DFT results

GaNbO4 (C2/m), (100) surface, 11.9 Å film / HSE06@PBE / calculated smallest direct gap: 5.441 eV
monoclinic PbGeS3 (No. 14), 2D slab, 1 layer thick / rev-vdW-DF2 / mean distance to the closest neighbouring atom: 2.335 Å / z_max − z_min of the atomic positions: 7.314 Å / a: 6.876 Å / unit-cell parameter b: 10.35 Å
CoNiAl2 (P21) / MEAM (force field) / average volume per atom: 12.5 Å^3/atom
Ni4Mn3Al (Im-3m) / PBEsol / average DOS within approximately ±0.4 eV of the Fermi level: 0.791 states/eV per atom / spin polarisation near the Fermi level: -32.24 % / highest zone-center phonon frequency of the computed cell: 330.1 1/cm / maximum spin magnetic moment on a single atom: 3.308 μ_B / mixing enthalpy with respect to Pm-3m NiAl and Pm-3m NiMn: -3.053 meV atom⁻¹
orthorhombic Fe3Co(010) surface (No. 65), 8.1 Å slab / LDA / net spin moment: 2.36 Bohr magnetons per atom
Cr (Im-3m) / r2SCAN (remark: doubtful) / average DOS within approximately ±0.4 eV of the Fermi level: 0.678 states/eV per atom / isotropically averaged Drude plasma energy: 6.990 eV / (ρλ)_avg over directions: 6.311 10⁻¹⁶ Ω m²
rhombohedral Zn5Se4Te (No. 160) / LDA / elastic stiffness coefficient c13: 40.31 GPa / elastic stiffness coefficient c33: 122.0 GPa / elastic stiffness coefficient c44: 24.93 GPa / polycrystalline Poisson's ratio ν (Hill average): 0.310 / longitudinal sound velocity v_l (polycrystalline): 4.352 km/s / aggregate shear-wave velocity V_S: 2.285 km/s
rhombohedral CoAg(10-10) surface (No. 166), 3.9 Å slab / PBEsol / mean distance to the closest neighbouring atom: 2.451 Å / slab thickness d between the centres of the outermost atoms: 2.571 Å / separation of the closest pair of atoms: 2.204 Å
orthorhombic W2GeSi3 (No. 43), arsenic atom occupying a silicon lattice site (next to 3 Ge, 2 Si and 5 W), 1/12 substitution / LDA / average DOS within approximately ±0.4 eV of the Fermi level: 0.192 states/eV per atom
rhombohedral Ti5C2N3 (No. 166) / PBEsol / a: 2.998 Å / length of lattice vector c: 36.76 Å
rhombohedral Sb2Te3 (No. 166), 2D slab, 1 layer thick / r2SCAN+D4 / ionization potential (IP): 5.01 eV
ZnGeBr6 (R3), sheet, 2 layers / PBEsol+D3 / electron affinity χ: 5.55 eV
monoclinic WMoS2Te2 (No. 8) / r2SCAN+D3(BJ) (remark: doubtful) / CBM effective mass: 0.64 mₑ
rhombohedral AlBiO3(11-20) surface (No. 148), 7.6 Å slab / HSE03 / ionization potential (IP): 6.70 eV
tetragonal LaNi2Ge2(100) surface (No. 139), 4.2 Å slab / PBEsol / mean distance to the closest neighbouring atom: 2.402 Å / slab thickness d between the centres of the outermost atoms: 2.585 Å / separation of the closest pair of atoms: 2.343 Å
Cu2InScO4 (P-3m1), (11-20) surface, 4.9 Å film / r2SCAN / specific surface energy: 1.19 J/m^2
orthorhombic SnGe7 (No. 25), neutral germanium-on-tin antisite, calculated in a cell of 32 atoms / GFN1-xTB (tight binding) / average DOS within approximately ±0.4 eV of the Fermi level: 0.060 states/eV per atom
hexagonal Cu3Ga(0001) surface (No. 194), 8.5 Å slab / r2SCAN / work function: 4.81 eV
hcp Ru (P63/mmc), (10-10) surface, 14.0 Å film / MACE-MPA-0 (machine-learned potential) / specific surface energy: 2.87 J/m^2
monoclinic HfSSe (No. 12), 2D slab, 3-layer stack / PBE+D3(BJ) / energy of cleavage: 0.42 J/m^2
HfO2 (P42/nmc), (100) surface, 8.9 Å film / PBE0@PBE / calculated band gap: 5.62 eV; vs expt.: bulk HfO2 (phase not stated): band gap = 5.5 eV (approximate)
tetragonal NaFeAs(100) surface (No. 129), 5.8 Å slab / PBEsol (remark: doubtful) / work function: 3.19 eV; vs expt.: NaFeAs (P4/nmm): work function = 2.45 eV (on the (001) face, by laser photoemission, on a cleaved crystal)
orthorhombic HfZrO4(100) surface (No. 59), 3.6 Å slab / PBEsol / calculated band gap: 3.66 eV
orthorhombic Ni2GeSi (No. 26) / PBE / average DOS within approximately ±0.2 eV of the Fermi level: 0.275 states/eV per atom
rhombohedral Ca2P(11-20) surface (No. 166), 6.2 Å slab / r2SCAN (remark: doubtful: it includes the strain energy of another functional's geometry) / specific surface energy: 0.74 J/m^2
Nb3SnSe6S2, 2D slab / PET-OMat-S (machine-learned potential) / E_form: -0.67 eV/atom
Rb6ClBr5 (C2/m) / HSE06@PBE / calculated band gap: 5.27 eV
NiPO3 (C2/m), sheet, 2 layers / LDA (remark: not the ground state) / net spin moment: 0.40 Bohr magnetons per atom
monoclinic WMo3Te8 (No. 6) / PBE+D3(BJ) / average DOS within approximately ±0.4 eV of the Fermi level: 0.352 states/eV per atom
PbFCl (Pmmn), O substituting for F, under -2% of biaxial strain in the (100) plane, 1 in 8 / HSEsol / calculated largest energy gap near the Fermi level: 3.212 eV / calculated energy separation between the highest filled and lowest empty states: 0.426 eV / total spin moment m_s of the cell: 1 μ_B / maximum spin magnetic moment on a single atom: 0.533 μ_B; vs expt.: undoped PbFCl (P4/nmm): band gap = 5.2 eV (single crystal, reflection spectroscopy)
hexagonal Ta2NbP3(10-10) surface (No. 189), 9.9 Å slab / r2SCAN / average DOS within approximately ±0.2 eV of the Fermi level: 0.303 states/eV per atom
LiBr, (001)-cut slab, with a thickness of about 14 Å / HSE06@PBE / calculated band gap: 6.07 eV